Calculations on RbAuSe in Cmcm (-2% biaxial strain parallel to (001)) with PET-OMAD-S+D3(BJ) (machine-learned potential) yield a cell volume per atom of 27.9 Å^3/atom. As measured, unstrained RbAuSe (Cmcm) has a volume of 31.76 Å³/atom (diffraction).
Calculations on epsilon-bismuth trioxide with PBEsol yield a cell volume per atom of 17.5 Å^3/atom. In experiments on it, the volume is 17.62 Å³/atom (293 K, diffraction).
With MACE-MPA-0 (machine-learned potential), we obtain for Co₂PdSi₂ in P4/mbm a cell volume per atom of 11.7 Å^3/atom.
Calculations on diboron trisulfide in P3₁21 with MACE-MPA-0+D3(BJ) (machine-learned potential) yield a cell volume per atom of 17.8 Å^3/atom. Experiment gives B2S3 (P21/c) a volume of 20.04 Å³/atom (diffraction).
With r2SCAN, we obtain for Sc₅Sb₄S in Immm (-0.8% [010] uniaxial strain) a cell volume per atom of 23.9 Å^3/atom.
With PBEsol, we obtain for Cs3RhF6 in C2/m a cell volume per atom of 20.9 Å^3/atom.
Calculations on YLuNi₂In₄ in Amm2 with MACE-MPA-0 (machine-learned potential) yield a cell volume per atom of 20.5 Å^3/atom.
Calculations on dimolybdenum nitride in I4₁/amd with PBEsol yield a cell volume per atom of 11.8 Å^3/atom. Experiment gives Mo2N (I41/amd) a volume of 11.76 Å³/atom (diffraction).
Calculations on LaZn₄Ga₂ in Cmmm (under an applied pressure of 5 GPa) with LDA yield a cell volume per atom of 16.2 Å^3/atom.
With r2SCAN, we obtain for bcc molybdenum (-0.75% biaxial strain parallel to (111)) a cell volume per atom of 15.6 Å^3/atom. When unstrained Mo (Im-3m) is measured, the volume is 15.59 Å³/atom (diffraction).
Calculations on Cs₂CaCu₂S₄ in C2/m with PBEsol yield a cell volume per atom of 24.5 Å^3/atom.
Calculations on LiAu₄Sn in F-43m with r2SCAN yield a cell volume per atom of 19.7 Å^3/atom.
Calculations on CoPt₆Fe₅ in Cmmm (under an applied pressure of 7.5 GPa) with SevenNet-0 (machine-learned potential) yield a cell volume per atom of 13.3 Å^3/atom.
With PBEsol, we obtain for Lu₆In₂O in Fm-3m a cell volume per atom of 22.4 Å^3/atom.
Calculations on ScBN₂ in P3m1 with r2SCAN yield a cell volume per atom of 10.2 Å^3/atom.
Calculations on Hf₃VFe₄ in P4/mmm with SevenNet-l3i5 (machine-learned potential) yield a cell volume per atom of 14.6 Å^3/atom.